Calculated properties

Within HISS, B2NP (R3m) (+0.75% biaxial strain in the (0001) plane) is found to have a calculated VBM–CBM gap of 1.56 eV. Within DFT-PBEsol, HfZrB4 (Immm) is found to have a cell volume per atom of 9.9 Å³ per atom. MoCrN (P4/nmm, tetragonal) was studied in PBEsol+DMFT, where its largest paramagnetic-state d-shell local moment at long times equals 0.171 μ_B, its largest instantaneous d-shell magnetic moment equals 1.919 μ_B and its mass enhancement factor equals 1.236. Nb4VCrMn6 (I4/mmm, tetragonal) was studied in GAM, where its cell volume per atom equals 13.4 Å³ per atom. NbCo5 (Cmmm, orthorhombic) was studied in SOGGA11, where its net spin moment equals 0.77 Bohr magnetons per atom. Within DFT-PBEsol, CoCuGa2 (I-4m2, tetragonal) is found to have a B0 of 159 GPa. CsHgInF6 (P312) was studied in DFT-PBEsol, where its cell volume per atom equals 21.3 Å³ per atom. Within HSEsol, TaFePtPd (I-4m2, tetragonal) (-2% biaxial strain in the (001) plane) is found to have a cell volume per atom of 14.3 Å³ per atom. Within PET-MAD-S 1.6 (machine-learned potential), LuIn (P4/mmm, tetragonal) is found to have a cell volume per atom of 24.6 Å³ per atom. Within DFT-PBEsol, half-Heusler NbRuSb (F-43m) is found to have a static εr of 37.1. Experiment gives Bi2Se3 (rhombohedral alpha, R-3m) a highest zone-centre phonon of 172 cm⁻¹ (single crystal, Raman spectroscopy). bismuth selenide (P-3m1, trigonal) was studied in rev-vdW-DF2 (remark: without LO-TO splitting), where its highest phonon wavenumber at q = 0 (without LO–TO splitting) equals 177 cm⁻¹. Within r2SCAN+D3(BJ)-ATM, SrSnSb2O8 (C2/m, monoclinic) is found to have an electron effective mass m* of 0.36 m₀. TiPd2In (Fm-3m) was studied in DFT-r2SCAN, where its softest optical mode frequency at q = 0 (negative if unstable) equals 88.72 cm⁻¹. Within DFT-r2SCAN, Pb2CdS3 (Immm, orthorhombic) (+1.5% biaxial strain in the (001) plane) is found to have a maximum distance from Cd to its first-shell neighbors of 2.992 Å and a strain perpendicular to the (001) plane of -1.136 %. Au9InSb2 (P-3m1, trigonal) was studied in DFT-PBEsol, where its enthalpy of formation equals 0.00 eV atom⁻¹. Zr3Ti3Al2Si (P-62m, hexagonal) was studied in DFT-r2SCAN, where its crystal density equals 4.936 g/cc, its average nearest-neighbor distance equals 2.730 Å, its unit-cell parameter a equals 7.341 Å, its c-axis length equals 3.600 Å and its ⟨d⟩ from the Al site to its 9 NNs equals 2.856 Å. Experiment gives SnS2 (berndtite, P-3m1) a density of 4.5 g/cm³ (synthetic). Within rVV10, SnS2 (I4/mmm) is found to have a crystal density of 4.660 g/cc, an average nearest-neighbor distance of 2.771 Å, a unit-cell parameter a of 3.816 Å, a c-axis length of 17.89 Å and an average distance from the S site to its first coordination shell of 2.769 Å. KTlSeS (Ima2) (+0.75% uniaxial strain along [010]) was studied in DFT-r2SCAN, where its static εr equals 11.4. Within DFT-PBEsol, Rb2AuBr (R-3m, rhombohedral) is found to have a B0 of 12 GPa. ZnInAlS4 (I-4) (on the lattice of ZnGaAlS4) was studied in DFT-HSE06, where its calculated VBM–CBM gap equals 3.50 eV. Within MACE-MPA-0 (machine-learned potential), LaNiSi (I4_1md, tetragonal) is found to have a softest optical mode frequency at q = 0 (negative if unstable) of 60.59 cm⁻¹. Within WC, Co2FePd5 (I4/mmm) is found to have a net spin moment of 1.09 Bohr magnetons per atom. In6Sb2SeS3 (Amm2) was studied in PET-OMAD-S (machine-learned potential), where its ω_max(Γ) of the simulation cell equals 228.5 cm⁻¹. Within MACE-MPA-0+D3(BJ) (machine-learned potential), Ga3AlAs2Sb2 (Pmm2, orthorhombic) (+1.6% biaxial strain in the (100) plane) (remark: without LO-TO splitting) is found to have a highest phonon wavenumber at q = 0 (without LO–TO splitting) of 321 cm⁻¹.